First-principles data

Experiment gives CB4Cl6O (R3m) at ambient pressure a = 11.15, c = 7.586 Å (292 K, diffraction).
Q: What does HSE06+D3 give for CB$_{4}$Cl$_{6}$O (space group No. 160) (at 1.5 GPa)?
A: The lattice constant a is 10.69 Å, the lattice constant c is 7.241 Å, the volumetric mass density is 1.975 g/cm^3, the average nearest-neighbor distance is 1.608 Å, the shortest C nearest-neighbour distance is 1.130 Å and the maximum distance from C to its first-shell neighbors is 1.130 Å.

Experimentally, unstrained Ti3AlC2 (312 MAX phase, P63/mmc) has a density of 4.2 g/cm³. Experimentally, unstrained Ti3AlC2 (MAX phase, P63/mmc) has a = 3.07, c = 18.57 Å.
Task: estimate the r2SCAN meta-GGA result for Ti3AlC2 (space group P63/mmc) (-2% biaxial strain in the (11-20) plane).
Answer: lattice constant a 3.030 Å, lattice constant c 18.26 Å, volumetric mass density 4.389 g/cm^3, average nearest-neighbor distance 2.195 Å, shortest C nearest-neighbour distance 2.045 Å and maximum distance from C to its first-shell neighbors 2.187 Å

In experiments on CoIn3 (P42/mnm), a = 6.828, c = 7.091 Å (single crystal, single-crystal XRD).
Task: estimate the r2SCAN meta-GGA result for CoIn$_{3}$ (space group No. 136).
Answer: lattice constant a 6.811 Å, lattice constant c 7.083 Å, volumetric mass density 8.155 g/cm^3, average nearest-neighbor distance 2.596 Å, shortest Co nearest-neighbour distance 2.584 Å and maximum distance from Co to its first-shell neighbors 2.941 Å

As measured, unstrained Sn2TiO4 (P42/mbc) has a = 8.492, c = 5.923 Å (X-ray diffraction).
Q: What does r2SCAN meta-GGA give for Sn$_{2}$TiO$_{4}$ (space group No. 135) (+1.5% uniaxial strain along [110])?
A: The lattice constant a is 8.590 Å, the lattice constant c is 5.921 Å, the volumetric mass density is 5.311 g/cm^3, the average nearest-neighbor distance is 2.016 Å, the shortest Ti nearest-neighbour distance is 1.973 Å and the maximum distance from Ti to its first-shell neighbors is 1.989 Å.